Simulation summary

Within GGA-PBEsol, an atomically thin sheet of Ga2 In2 S1 Se3 (remark: doubtful) is found to have a CBM depth below vacuum of 4.46 eV.
The (110) surface of zinc-blende GaN (F-43m) (7.9 Å film) was studied in Tersoff (force field), where its surface formation energy equals 2.06 J m-2.
Within GGA-PBE, the (0001) surface of beta-Si3N4 (P63/m) (4.4 Å film) is found to have an IP of 5.82 eV.
Within PBE+D2, trigonal Ga1 In2 Te3 (P-3m1) (remark: doubtful: it includes the strain energy of another functional's geometry) is found to have a heat of formation of -0.15 eV/atom.
A neutral Se vacancy (site 4 of 4) in Cd3SSe2 (Cm) (24-atom cell) was studied in GGA-PBEsol, where its mean radial displacement of the defect's first coordination shell (positive outward) equals -0.246 Å and its displacement d_max of the most displaced host atom equals 0.874 Å.
Within DFT-LDA, orthorhombic Cs2 I6 Pb1 Sn1 (Pmc2_1) is found to have a theoretical band-gap energy of 1.99 eV. In the lab, Cs2 I6 Pb1 Sn1 (alloy, Pnma) shows a band gap of 1.35 eV (film, optical absorption onset).
Mg4AsBr4Cl (P-6) was studied in GGA-PBEsol, where its compression modulus equals 31 GPa.
cubic Ru3 Ta1 (Pm-3m) was studied in GGA-PBEsol, where its heat of formation equals -0.17 eV/atom.